First-principles data

Calculations on Pb2NbSnO6 (P4mm, no. 99) with DFT-PBEsol yield a density of 8.275 g cm⁻³, a ⟨d_NN⟩ of 2.097 angstrom, a unit-cell edge length a of 4.029 angstrom, a c lattice constant of 8.925 angstrom and a mean distance d_avg of the 6 nearest atoms from the Nb site of 2.031 angstrom.
Calculations on TiCo (Pm-3m) (-1.5% biaxial strain in the (001) plane) with DFT-PBEsol (remark: not the ground state) yield a density of 7.057 g cm⁻³, a ⟨d_NN⟩ of 2.537 angstrom, a shortest Ti–neighbor distance in the first coordination shell of 2.537 angstrom, a longest Ti–neighbour distance in the first coordination sphere of 2.537 angstrom and a perpendicular strain ε_⊥ along the (001) normal of 2.263 %.
With DFT-PBEsol, we obtain for Zr2FeBiTe2 (P-4m2, no. 115) a density of 8.770 g cm⁻³, a ⟨d_NN⟩ of 2.898 angstrom, a unit-cell edge length a of 3.938 angstrom, a c lattice constant of 8.577 angstrom and a mean distance d_avg of the 8 nearest atoms from the Fe site of 2.881 angstrom.
With DFT-PBE, we obtain for PbMnSe2 (I41/amd, no. 141) a density of 7.091 g cm⁻³, a ⟨d_NN⟩ of 2.830 angstrom, a unit-cell edge length a of 8.213 angstrom, a c lattice constant of 11.66 angstrom and a mean distance d_avg of the 6 nearest atoms from the Pb site of 3.082 angstrom.
With DFT-PBEsol, we obtain for Pb3SnHf2O9 (P4/mmm) a density of 9.941 g cm⁻³, a ⟨d_NN⟩ of 2.212 angstrom, a unit-cell edge length a of 4.113 angstrom, a c lattice constant of 12.26 angstrom and a mean distance d_avg of the 6 nearest atoms from the Hf site of 2.057 angstrom.
Calculations on TiGe3O8 (Immm, no. 71) with DFT-PBEsol yield a density of 5.622 g cm⁻³, a ⟨d_NN⟩ of 1.894 angstrom, a unit-cell edge length a of 5.821 angstrom, a cell parameter along the b axis of 6.305 angstrom, a c lattice constant of 6.338 angstrom and a mean distance d_avg of the 6 nearest atoms from the Ti site of 1.941 angstrom.
With PBE+D3(BJ), we obtain for WHfS2Te2 (P-6m2, no. 187) a density of 8.872 g cm⁻³, a ⟨d_NN⟩ of 2.680 angstrom, a unit-cell edge length a of 3.271 angstrom, a c lattice constant of 13.77 angstrom and a mean distance d_avg of the 6 nearest atoms from the Hf site of 2.925 angstrom.
Calculations on BeCo3O4 (I-42m, no. 121) with DFT-PBEsol (remark: not the ground state; doubtful) yield a density of 5.489 g cm⁻³, a ⟨d_NN⟩ of 1.729 angstrom, a unit-cell edge length a of 4.194 angstrom, a c lattice constant of 8.592 angstrom and a mean distance d_avg of the 4 nearest atoms from the Co site of 1.912 angstrom.
Calculations on Sc3BN4 (C2/m, no. 12) with DFT-PBEsol yield a density of 4.167 g cm⁻³, a ⟨d_NN⟩ of 2.022 angstrom, a unit-cell edge length a of 10.08 angstrom, a cell parameter along the b axis of 2.926 angstrom, a c lattice constant of 5.470 angstrom and a lattice parameter β (conventional cell) of 94.55 deg.
With DFT-r2SCAN, we obtain for MgCd2ZnTe4 (Cm, no. 8) a density of 5.168 g cm⁻³, a ⟨d_NN⟩ of 2.736 angstrom, a unit-cell edge length a of 15.06 angstrom, a cell parameter along the b axis of 4.533 angstrom, a c lattice constant of 7.884 angstrom and a lattice parameter β (conventional cell) of 99.90 deg.
Experiment gives unstrained FeAl2O4 (hercynite, spinel, Fd-3m) a density of 4.265 g/cm³ (298 K, X-ray diffraction). Calculations on FeAl2O4 (iron aluminate) (Fd-3m, no. 227) (+2.25% equibiaxial strain in (001)) with DFT-PBEsol yield a density of 4.229 g cm⁻³, a ⟨d_NN⟩ of 1.915 angstrom, a shortest Fe–neighbor distance in the first coordination shell of 1.981 angstrom, a longest Fe–neighbour distance in the first coordination sphere of 1.981 angstrom and a perpendicular strain ε_⊥ along the (001) normal of -2.770 %.
Calculations on AlBNSb (P-6m2) with PBE+D3(BJ) yield a density of 3.765 g cm⁻³, a ⟨d_NN⟩ of 2.004 angstrom, a unit-cell edge length a of 3.470 angstrom, a c lattice constant of 7.338 angstrom and a mean distance d_avg of the 3 nearest atoms from the Sb site of 2.004 angstrom.
With r2SCAN+D3(BJ), we obtain for HfZr2SnSe8 (Cm, no. 8) a density of 5.960 g cm⁻³, a ⟨d_NN⟩ of 2.670 angstrom, a unit-cell edge length a of 14.00 angstrom, a cell parameter along the b axis of 3.781 angstrom, a c lattice constant of 13.18 angstrom and a lattice parameter β (conventional cell) of 117.4 deg.
In experiments on NbP2 (C2/m), the density is 5.392 g/cm³ (X-ray). Calculations on NbP2 (P6/mmm) with DFT-PBEsol yield a density of 5.980 g cm⁻³, a ⟨d_NN⟩ of 2.525 angstrom, a unit-cell edge length a of 4.139 angstrom, a c lattice constant of 2.898 angstrom and a mean distance d_avg of the 3 nearest atoms from the P site of 2.390 angstrom.
With DFT-PBEsol, we obtain for Ga2AlP3 (P3m1) a density of 3.549 g cm⁻³, a ⟨d_NN⟩ of 2.357 angstrom, a unit-cell edge length a of 3.842 angstrom, a c lattice constant of 18.98 angstrom and a mean distance d_avg of the 4 nearest atoms from the P site of 2.360 angstrom.
With DFT-PBEsol, we obtain for KSnPBr2 (P-6m2, no. 187) a density of 3.650 g cm⁻³, a ⟨d_NN⟩ of 2.776 angstrom, a unit-cell edge length a of 4.391 angstrom, a c lattice constant of 9.497 angstrom and a mean distance d_avg of the 5 nearest atoms from the Sn site of 2.645 angstrom.
Calculations on ZnSn3O4 (P4mm, no. 99) with rVV10 yield a density of 5.565 g cm⁻³, a ⟨d_NN⟩ of 2.178 angstrom, a unit-cell edge length a of 3.909 angstrom, a c lattice constant of 9.482 angstrom and a mean distance d_avg of the 4 nearest atoms from the Zn site of 2.027 angstrom.
Experimentally, VC (Fm-3m) has a density of 5.77 g/cm³ (specific gravity) and a = 4.172 Å (B1). Calculations on rock-salt VC (Fm-3m) with DFT-PBEsol yield a density of 5.983 g cm⁻³, a ⟨d_NN⟩ of 2.060 angstrom, a unit-cell edge length a of 4.119 angstrom and a mean distance d_avg of the 6 nearest atoms from the V site of 2.060 angstrom.
Calculations on CdNi2Si (P63/mmc, no. 194) with DFT-PBEsol yield a density of 7.854 g cm⁻³, a ⟨d_NN⟩ of 2.406 angstrom, a unit-cell edge length a of 3.865 angstrom, a c lattice constant of 8.429 angstrom and a mean distance d_avg of the 14 nearest atoms from the Cd site of 2.857 angstrom.
When Lu2Si2O7 (C2/m) is measured, the density is 6.23 g/cm³ (thortveitite type, monoclinic) and a = 6.762, b = 8.835, c = 4.711 Å (293 K, X-ray diffraction, on the paper's own axes). With DFT-PBE, we obtain for C-type lutetium pyrosilicate a density of 6.065 g cm⁻³, a ⟨d_NN⟩ of 1.747 angstrom, a c lattice constant of 4.775 angstrom and a lattice parameter β (conventional cell) of 102.2 deg.
Calculations on GaB5N5P (P3m1, no. 156) with r2SCAN+D3(BJ) yield a density of 3.086 g cm⁻³, a ⟨d_NN⟩ of 1.627 angstrom, a unit-cell edge length a of 2.596 angstrom, a c lattice constant of 20.73 angstrom and a mean distance d_avg of the 3 nearest atoms from the Ga site of 1.870 angstrom.
Calculations on ZrAsF (P-6m2, no. 187) (2 GPa) with rev-vdW-DF2 yield a density of 6.583 g cm⁻³, a ⟨d_NN⟩ of 2.442 angstrom and a mean distance d_avg of the 6 nearest atoms from the Zr site of 2.549 angstrom.
Experimentally, Sr2CoWO6 (I4/m) has a = 5.583, c = 7.977 Å (295 K, synchrotron X-ray and neutron powder diffraction). Calculations on Sr2CoWO6 (strontium cobalt tungstate) (I4/m, no. 87) with DFT (LDA) yield a density of 7.274 g cm⁻³, a ⟨d_NN⟩ of 2.055 angstrom, a unit-cell edge length a of 5.466 angstrom, a c lattice constant of 7.855 angstrom and a mean distance d_avg of the 6 nearest atoms from the Co site of 1.994 angstrom.
Calculations on CuGaCl4 (P2/m) with PBE+D3(BJ) yield a density of 3.599 g cm⁻³, a ⟨d_NN⟩ of 2.396 angstrom, a unit-cell edge length a of 5.758 angstrom, a cell parameter along the b axis of 3.553 angstrom, a c lattice constant of 6.203 angstrom and a lattice parameter β (conventional cell) of 90.39 deg.